First-principles data

r²SCAN gives Ca<sub>2</sub>Ni<sub>4</sub>Ga<sub>3</sub>Si (space group P-4m2, #115) an electronic density of states at the Fermi level N(E<sub>F</sub>) of 0.54 per eV per atom. r2SCAN+rVV10 shifted to the HSE06 gap predicts that KAuS<sub>2</sub> (space group P4/mbm, #127) has a theoretical blueshift of the absorption onset from the bandgap of 0.61 eV, a direct absorption edge (α = 10 μm⁻¹) of 2.96 eV, a direct absorption coefficient at 589 nm of 0.00 per μm and an ideal solar cell efficiency for a 0.5 μm thick absorber with direct absorption only of 8.6 %. r²SCAN gives SrIrGa3Al (space group Pmma) an unscreened Drude plasma frequency ħω_p of 3.88 eV, a minimum principal-axis bare plasma energy ħω_p,min of 3.20 eV, a lowest plasmon frequency of 14.22 eV, an opaque-surface solar absorptance α<sub>sol</sub> of 47 %, a T<sub>lum</sub> (film thickness 10 nm) of 19 % and a width of the energy range where the principal components of Re ε differ in sign of 0.00 eV. r²SCAN predicts that La<sub>2</sub>Sc<sub>4</sub>Ge<sub>3</sub>O<sub>2</sub> (space group I4/mmm, #139) has an avg. Bader charge (La) of 1.36 e, an avg. Bader charge (Sc) of 1.61 e, an avg. Bader charge (Ge) of -2.08 e and an avg. Bader charge (O) of -1.47 e. r2SCAN+U gives YbCrO3 (space group Pnma) a theoretical energy band gap of 0.34 eV. Measurements on NiGa2S4 (P-3m1) find a Curie-Weiss temperature of -80 K (from the magnetic susceptibility). r2SCAN+rVV10 predicts that NiGa<sub>2</sub>S<sub>4</sub> (space group P-3m1, #164) has a Weiss constant θ of -36 K. r2SCAN+rVV10 predicts that CrAsF (space group Pc) has a heat of formation of -1.21 eV atom⁻¹. r2SCAN+U+rVV10 shifted to the HSE06 gap predicts that KCo<sub>2</sub>CrCl<sub>8</sub> (space group R-3, #148) has a direct absorption edge (α = 1 μm⁻¹) of 3.02 eV, a theoretical blueshift of the absorption onset from the bandgap of 0.03 eV, a direct absorption edge (α = 10 μm⁻¹) of 3.28 eV, a direct absorption coefficient at 589 nm of 0.00 per μm and an ideal solar cell efficiency for a 0.5 μm thick absorber with direct absorption only of 4.2 %.